Calculated properties

- O3-LiFeO₂: HSE06 magnetic moment per atom 1.2 Bohr magnetons per atom
- CaEuAuN (Cmcm, orthorhombic): r²SCAN formation energy -1.0 eV per atom
- CsKSn₂I₆ (R3, rhombohedral): r2SCAN+rVV10 magnetic moment per atom 0.0 Bohr magnetons per atom
- ScAl₃O₃N₂ (R3m, rhombohedral): PBE ρ 3.50 g cm⁻³, formation energy ΔEcp relative to the most competing phases 34 meV atom⁻¹, atomisation energy per atom 6.20 eV per atom
- ScAuSb (P6₃/mmc, hexagonal): r²SCAN shear modulus μ 28 GPa, Young's modulus of elasticity 76 GPa
- Ac₂ThSnS₃ (Cc, monoclinic): HSE06 calculated E_gap 0.5 eV
- Fr₂Ac₃SbPo₄ (R-3m, rhombohedral): r2SCAN+rVV10 ρ 7.40 g cm⁻³, formation energy ΔEcp relative to the most competing phases 3 meV atom⁻¹
- CuNbI2Cl6 (Cm): r2SCAN+rVV10 V/N 28 A^3/atom
- ScNiIn2 (Cmcm), no spin: r²SCAN bulk elastic modulus 98 GPa
- LiCu2IO6 (C2/m): r²SCAN magnetic moment per atom 0.0 Bohr magnetons per atom
- Cs₂NiF₄ (P4/mmm, tetragonal): r2SCAN+U V/N 18 A^3/atom
- AuCN (P6mm, hexagonal): HSE06 calculated minimum vertical gap between the valence and conduction bands 2.02 eV
- Ta₃Co (I-42m, tetragonal): PBE V/N 16 A^3/atom
- Ra₂HgGe (Fm-3m, cubic): HSE06 calculated E_gap 0.1 eV
- RbLiAg₃Cl₅ (P1, triclinic): HSE06 magnetic moment per atom 0.0 Bohr magnetons per atom
- Ti₂ReB₂ (P4/mbm, tetragonal): r²SCAN V/N 11 A^3/atom [expt.: volume = 11.09 Å³/atom (diffraction)]